DFT results

rhombohedral Zn₅Mg in R32 | HISS | average DOS within approximately ±0.2 eV of the Fermi level: 0.157 states/eV per atom
monoclinic CdZnSrGeSi in C2 | r²SCAN+SOC (remark: doubtful: the cell and its end members may not have kept one structure) | E_mix (ref. SrZn₂GeSi and SrCd₂GeSi, both I4mm): 27.45 meV/atom
tetragonal AgRbGe₂ in P4/mmm | AM05 | volume: 49 Å^3/atom
trigonal Zn₂MgO₃ in P3m1 | DFT (PBEsol) | formation energy per atom: -1.9 eV/atom
AgRhS2 in P3m1 | SOGGA | formation energy per atom: -0.3 eV/atom
rhombohedral Rh₃InSrBaO₈ in R3m | DFT (PBEsol) (remark: doubtful) | orientationally averaged effective hole mass (harmonic average): 2.714 mₑ
tetragonal InMn₂AgTe₄ in I4̄2m, biaxial ε∥ = -0.75%, (001) plane | MS0 | volume: 32 Å^3/atom
ZnCd4S2Te3 in R3m | hybrid DFT (HSE06) | theoretical smallest valence-to-conduction band gap at the same k-point: 0.950 eV
orthorhombic V₂O₅ in Pmmn, uniaxially strained by +1.5% along [010] | PBE0 | theoretical E_gap: 4.1 eV; vs lab value: unstrained V2O5 (orthorhombic Pmmn): optical gap = 2.08 eV (powder, 300 K, UV-vis diffuse reflectance)
tetragonal MgCs₂H₄ in I4/mmm, biaxial ε∥ = -1.2%, (100) plane | MACE-MPA-0 (machine-learned potential) | volume: 19 Å^3/atom; vs lab value: unstrained MgCs2H4 (Pnma): volume = 23.59 Å³/atom (diffraction)
monoclinic ordered MoSi₀.₅Ge₁.₅ in C2 | DFT (PBEsol) | formation energy per atom: -0.2 eV/atom
SrMgAl3 in I-4m2 | hybrid DFT (HSE06) | average DOS within approximately ±0.2 eV of the Fermi level: 0.226 states/eV per atom
rhombohedral ordered GaP₀.₄As₀.₂Sb₀.₄ in R3m | hybrid DFT (HSE06) | theoretical smallest valence-to-conduction band gap at the same k-point: 0.334 eV
orthorhombic GaSc₄YN₆ in Pmmm | DFT (LDA) | formation energy per atom: -1.9 eV/atom
tetragonal PdMo₂Nb₃ in P4/mmm | PET-MAD-S 1.6 (machine-learned potential) | B0: 175 GPa
hexagonal Ag₃Ti in P6₃/mmc, biaxial ε∥ = -1%, (0001) plane | EAM (force field) | E_strained − E_unstrained: 2.270 meV/atom | mean in-plane stress σ∥ (positive = tensile): -2.163 GPa
trigonal ZnCdMgSe₃ in P3m1 | SCAN | volume: 26 Å^3/atom
rhombohedral NaAsF₆ in R3̄ | GLLB-SC | average electron effective mass: 1.25 mₑ
cubic Ir₄N in Pm3̄m, lattice parameters set to Co₄N values | DFT (r2SCAN) (remark: doubtful; without LO-TO splitting) | highest Γ-point phonon frequency: 624 cm-1
cubic SnTi₃ in Pm3̄m, biaxial ε∥ = -1.6%, (001) plane | r²SCAN+SOC | average DOS within approximately ±0.2 eV of the Fermi level: 1.232 states/eV per atom | mean Fermi velocity ⟨vF⟩: 2.080 10⁵ m/s | E_strained − E_unstrained: 2.279 meV/atom | mean in-plane stress σ∥ (positive = tensile): -1.247 GPa
tetragonal ZnVSe₂ in P4̄m2 | rVV10 | volumetric mass density: 4.955 g cm⁻³ | average nearest-neighbour interatomic distance: 2.555 Å | lattice parameter a: 4.146 Å | length of lattice vector c: 5.346 Å | ⟨dNN⟩ (Zn site, 8-fold coordination): 2.743 Å
cubic ZnPtAgMg in F4̄3m | DFT (LDA) | volume: 15 Å^3/atom
CuAl2-type NiTa₂ in I4/mcm, +3% (001) biaxial strain, out-of-plane dimension fixed | hybrid DFT (HSE06) | average DOS within approximately ±0.2 eV of the Fermi level: 0.710 states/eV per atom | E_strained − E_unstrained: 45.05 meV/atom | mean in-plane stress σ∥ (positive = tensile): 14.55 GPa
RbLi2Bi in R-3m | MN15-L | theoretical smallest valence-to-conduction band gap at the same k-point: 0.185 eV